Simulation summary

TaNO [C2/m], +0.75% uniaxial strain along [010]; GGA-PBEsol; volume 13.5 Å³/atom; vs experiment: unstrained TaNO (C2/m): volume 13.51 Å³/atom (diffraction)
willemite-II Si$_{3}$N$_{4}$, (110)-plane biaxial strain: -3%; PET-OMAD-S+D3(BJ) (machine-learned potential); energy relative to the unstrained cell 30.71 meV/atom; mean in-plane stress, positive in tension -17.99 GPa
In$_{5}$Ga$_{2}$SbAs$_{6}$ [R3m]; PBE+D3(BJ); volume 28.1 Å³/atom
B11 TiCu; GGA-PBE; lattice constant a 3.128 Å; lattice constant c 5.921 Å; density 6.388 g/cm³; mean distance to the nearest neighbour 2.609 Å; shortest distance from Ti to its first shell of neighbours 2.644 Å; longest distance from Ti to its first shell of neighbours 3.157 Å; vs experiment: a = 3.11 Å (TiCu type (B11), Ti-rich side); TiCu (amorphous): density 6.25 g/cm³
Na2ZnTaO4 [P-6m2]; r2SCAN meta-GGA; volume 13.7 Å³/atom
Si$_{6}$CSn$_{5}$ [Cm], -1.2% [100] uniaxial strain; GGA-PBE; volume 22.2 Å³/atom
monoclinic ordered In0.25Ga0.25Al0.5Sb [Cm, #8]; DFT-LDA; longitudinal speed of sound in a polycrystal 4.274 km/s; transverse speed of sound in a polycrystal 2.417 km/s; elastic Debye temperature 259.0 K
Zr$_{6}$BiSb [P$\bar{6}$m2]; RPBE; theoretical band gap 0.00 eV
HfSnZr$_{2}$O$_{6}$S$_{2}$ [Fmm2]; GGA-PBE (remark: doubtful: it includes the strain energy of another functional's geometry); formation energy -2.45 eV/atom
B$_{2}$NAs [C2/m], (001)-plane biaxial strain: -1%; GFN1-xTB (tight binding); volume 10.0 Å³/atom
PtNi$_{3}$Ge$_{2}$Si$_{2}$ [Pm], (100)-plane biaxial strain: +1.5%; GGA-PBE; longest distance from Pt to its first shell of neighbours 2.898 Å; strain normal to the (100) plane -1.394 %
NaCl-type NaH, (001)-plane biaxial strain: -2.25%; PBE+D4; static dielectric constant 8.9
InGaO$_{3}$ [R3c], (11$\bar{2}$0)-plane biaxial strain: +0.8%; GGA-PBEsol; volume 11.2 Å³/atom; vs experiment: unstrained InGaO3 (P63/mmc): volume 11.42 Å³/atom (diffraction)
ScIn3O6 [R3], -0.8% biaxial strain in the (0001) plane; PW91; theoretical band gap 2.10 eV
ThCd2 [P6/mmm]; r2SCAN meta-GGA; volume 25.5 Å³/atom
In2SeS [P-6m2], -1.5% biaxial strain in the (0001) plane; PET-OMat-S+D3(BJ) (machine-learned potential); energy relative to the unstrained cell 3.702 meV/atom; mean in-plane stress, positive in tension -1.459 GPa